Formula	Symmetry	System	expt.	Method	Result
In$_5$P$_3$As$_2$	I$\bar{4}$m2	-	-	DFT (r2SCAN)	lowest optical phonon at the zone centre (negative if imaginary) 47.09 cm⁻¹
Ge$_9$Sn	R3m	-	-	DFT-PBE	lowest optical phonon at the zone centre (negative if imaginary) 38.63 cm⁻¹
Li$_2$Co$_3$TaO$_8$	R$\bar{3}$m	-	-	PET-OMat-S (machine-learned potential)	lowest optical phonon at the zone centre (negative if imaginary) 91.62 cm⁻¹
RuPdGe$_2$	P2$_1$	-	-	MACE-MPA-0 (machine-learned potential)	lowest optical phonon at the zone centre (negative if imaginary) 78.48 cm⁻¹
Ti$_2$V$_2$Mn$_2$FeCo	P4mm	-	-	SevenNet-0 (machine-learned potential)	lowest optical phonon at the zone centre (negative if imaginary) 84.05 cm⁻¹
epsilon-hafnium dihydride	-	-	-	rev-vdW-DF2	lowest optical phonon at the zone centre (negative if imaginary) 1055 cm⁻¹
Hg$_2$SSe	P$\bar{4}$m2	biaxial ε$_∥$ = +0.5%, (001) plane	-	DFT-PBE	lowest optical phonon at the zone centre (negative if imaginary) 21.60 cm⁻¹
1T-titanium diselenide	-	pressure: 1.5 GPa	-	optB88-vdW	lowest optical phonon at the zone centre (negative if imaginary) 135.7 cm⁻¹
spinel hafnium(IV) nitride	-	-	-	DFT-PBEsol	lowest optical phonon at the zone centre (negative if imaginary) 66.94 cm⁻¹; birefringence (extraordinary less ordinary index) 0.000
ZnCdAsCl	P$\bar{6}$m2	-	-	PW91	lowest optical phonon at the zone centre (negative if imaginary) -62.46 cm⁻¹
YRh3C	Pm-3m	+3% uniaxial strain along [111], other dimensions held	-	DFT-PBE	lowest optical phonon at the zone centre (negative if imaginary) 95.70 cm⁻¹
C15 ZrZn$_2$	-	pressure: 2.5 GPa	-	DFT-PBEsol	lowest optical phonon at the zone centre (negative if imaginary) 103.8 cm⁻¹
PtS$_2$ (platinum disulfide)	P$\bar{3}$m1	-	-	DFT (LDA)	lowest optical phonon at the zone centre (negative if imaginary) 295.2 cm⁻¹
ZnSiN$_2$ (zinc silicon nitride)	P3m1	pressure: 9 GPa	-	DFT-PBE	lowest optical phonon at the zone centre (negative if imaginary) 158.3 cm⁻¹
PtLiGe$_2$	Pnnm	-	-	SevenNet-l3i5 (machine-learned potential)	lowest optical phonon at the zone centre (negative if imaginary) -80.14 cm⁻¹
CuPt-ordered InGaSb$_2$	-	-	-	PET-MAD-S 1.6 (machine-learned potential)	lowest optical phonon at the zone centre (negative if imaginary) 41.24 cm⁻¹
Ba$_2$RuTaO$_6$	P4/mmm	-	-	PET-OMat-S (machine-learned potential)	lowest optical phonon at the zone centre (negative if imaginary) 92.41 cm⁻¹
Sb2Te3	-	sheet, +0.5% biaxial strain in its plane	-	PET-MAD-S 1.6 (machine-learned potential)	lowest optical phonon at the zone centre (negative if imaginary) 46.40 cm⁻¹
Li2CuSb	F-43m	+2% biaxial strain in the (001) plane	-	DFT-PBEsol	lowest optical phonon at the zone centre (negative if imaginary) 123.9 cm⁻¹
TiSiO$_4$ (titanium orthosilicate)	P2	-	-	rigid-ion Morse (force field)	lowest optical phonon at the zone centre (negative if imaginary) 31.94 cm⁻¹
β-gallium(II) sulfide	-	biaxial ε$_∥$ = +3%, (0001) plane	-	PET-MAD-S 1.6+D3(BJ) (machine-learned potential)	lowest optical phonon at the zone centre (negative if imaginary) 25.70 cm⁻¹
KSbSe$_2$	P2/c	-4.5% equibiaxial strain in (100), other strain components zero	-	PET-MAD-S 1.6 (machine-learned potential)	lowest optical phonon at the zone centre (negative if imaginary) 20.24 cm⁻¹
Fe$_3$Co$_2$Pd$_7$	P$\bar{4}$m2	-	-	MACE-MPA-0 (machine-learned potential)	lowest optical phonon at the zone centre (negative if imaginary) 81.89 cm⁻¹
zinc-blende GaAs	F-43m	-3% uniaxial strain along [111]	-	revPBE	lowest optical phonon at the zone centre (negative if imaginary) 254.2 cm⁻¹
ZrGeTe	P4/nmm	uniaxial strain ∥ [001]: -1.2%	-	DFT (LDA)	lowest optical phonon at the zone centre (negative if imaginary) 93.63 cm⁻¹
Ag$_2$NbOsO$_6$	R$\bar{3}$	-	-	MACE-MPA-0 (machine-learned potential)	lowest optical phonon at the zone centre (negative if imaginary) 65.37 cm⁻¹
PbFCl	P4/nmm	on the lattice of BaFCl	-	MACE-MPA-0 (machine-learned potential)	lowest optical phonon at the zone centre (negative if imaginary) -74.25 cm⁻¹
Ni$_8$GeSi$_7$	Pm	-	-	SevenNet-0 (machine-learned potential)	lowest optical phonon at the zone centre (negative if imaginary) 72.74 cm⁻¹
quartz-type germanium dioxide	-	-	refractive index 1.735 (quartz), size of the birefringence 0.04 (hexagonal); GeO2 (P42/mnm): electronic permittivity 4.1 (in the basal plane)	DFT-PBEsol	lowest optical phonon at the zone centre (negative if imaginary) 120.4 cm⁻¹; mean electronic relative permittivity 3.176; long-wavelength refractive index (mean over directions) 1.782; birefringence (extraordinary less ordinary index) 0.031
Mg2ZrSnO6	Fm-3m	-	-	MACE-MPA-0 (machine-learned potential)	lowest optical phonon at the zone centre (negative if imaginary) -295.4 cm⁻¹
marcasite-type ruthenium diantimonide	-	-	-	DFT-PBE	lowest optical phonon at the zone centre (negative if imaginary) 87.00 cm⁻¹
NbNiAl2	I-4m2	-	-	DFT-PBEsol	lowest optical phonon at the zone centre (negative if imaginary) 130.9 cm⁻¹